First-principles data

With PET-MAD-S 1.6 (machine-learned potential), we obtain for Ag₂B [P4₂/mnm] a bulk modulus of 74 GPa.

Calculations on Si₁₃Sn [R3] with r2SCAN meta-GGA yield a bulk modulus of 91 GPa.

Calculations on Br₃Cs₂Ge₂I₃ [Cm] with PET-OMat-S (machine-learned potential) yield a bulk modulus of 8 GPa.

Calculations on In2GaAl3P6 [P3m1] (on the lattice of In2GaAl3As6) with DFT (PBE) yield a bulk modulus of 41 GPa.

Calculations on Al₂AsSb [Pmn2₁] (at the lattice parameters of Ga₂AsSb) with PET-OMat-S (machine-learned potential) yield a bulk modulus of 56 GPa.

With PET-OMat-S (machine-learned potential), we obtain for CTaV [P3m1] a bulk modulus of 221 GPa.

With DFT (PBE), we obtain for AgF₆TiTl₂ [Fm3̄m] (remark: doubtful) a bulk modulus of 19 GPa.

Calculations on Mn₃NiPdPt [Pmm2] with PET-OMat-S (machine-learned potential) (remark: not the ground state) yield a bulk modulus of 117 GPa.

Calculations on NbS₈Ta [P422] with PET-MAD-S 1.6 (machine-learned potential) yield a bulk modulus of 66 GPa.

Calculations on ReSTe [R3m] with DFT-LDA yield a bulk modulus of 65 GPa.

Calculations on AlGeSc₃ [Pm3̄m] with DFT-LDA yield a bulk modulus of 69 GPa.

With PET-OMat-S (machine-learned potential), we obtain for NbO₄Ta [I4₁md] a bulk modulus of 236 GPa.

Calculations on monteponite (CdO) with SevenNet-l3i5 (machine-learned potential) yield a bulk modulus of 127 GPa. When it is measured, the bulk modulus is 140 GPa.

Calculations on AlN [Fm-3m] with PW91 yield a bulk modulus of 253 GPa. Measurements on AlN (Fm-3m) find a bulk modulus of 295 GPa (powder, diamond anvil cell equation of state).

Calculations on rock-salt AsY [Fm3̄m] with MACE-MPA-0 (machine-learned potential) yield a bulk modulus of 76 GPa.

Calculations on Br₆Cs₂LiSb [Amm2] with PET-MAD-S 1.6 (machine-learned potential) yield a bulk modulus of 13 GPa.

With PET-OMat-S (machine-learned potential), we obtain for Ga4BiAs2Sb [Pmm2] a bulk modulus of 46 GPa.

Calculations on gamma′-Ni3Al [Pm-3m] with EAM (force field) yield a bulk modulus of 114 GPa. In experiments on Ni3Al (Pm-3m), the bulk modulus is 171 GPa.

Calculations on CuO₂Zn [P3m1] with MACE-MPA-0 (machine-learned potential) yield a bulk modulus of 126 GPa.

Calculations on Ge₂SeTe [R3̄m] with DFT (PBE) yield a bulk modulus of 54 GPa. Experimentally, Ge2SeTe (alloy, R3m) has a bulk modulus of 43 GPa (synchrotron powder XRD in a diamond anvil cell).

With MACE-MPA-0 (machine-learned potential), we obtain for NbO₈Ru₃ [Cmmm] a bulk modulus of 220 GPa.

With MACE-MPA-0 (machine-learned potential), we obtain for BaCaGe₂O₆ [P4/mmm] a bulk modulus of 159 GPa.

With PW91, we obtain for fcc Al a bulk modulus of 75 GPa. In experiments on Al (Fm-3m), the bulk modulus is 75 GPa (pure, soft).

With PET-OMAD-S (machine-learned potential), we obtain for MoP₄Ta₂W [Pmm2] a bulk modulus of 213 GPa.